hexagonal BN, -1.5% (0001) biaxial strain by r²SCAN+rVV10 => atomic volume 8.6 Å³ per atom; vs experimental value: unstrained BN (P63/mmc): volume = 9.04 Å³/atom (diffraction)
orthorhombic MgCdSn2S4 (space group Amm2) by MACE-MPA-0 (machine-learned potential) => atomic volume 29.5 Å³ per atom
4H-SiC (space group P63mc) by CHGNet 0.3.0 (machine-learned potential) => atomic volume 10.5 Å³ per atom; vs experimental value: SiC (51-layer polytype, R3m): volume = 10.34 Å³/atom (diffraction)
Sn5S3Se7 (space group P3m1) by optB88-vdW => atomic volume 26.3 Å³ per atom
monoclinic NaSb2 (space group C2/m) by MACE-MPA-0 (machine-learned potential) => atomic volume 32.5 Å³ per atom
monoclinic HfZrO4 (space group Pc), -1.5% (100) biaxial strain by PET-OMAD-S (machine-learned potential) => atomic volume 11.2 Å³ per atom
monoclinic TiMoH (space group Cm), -0.8% (100) biaxial strain by MACE-MPA-0 (machine-learned potential) => atomic volume 11.5 Å³ per atom
Ba2ZnMoO6 (space group Fm-3m) by r²SCAN => atomic volume 13.3 Å³ per atom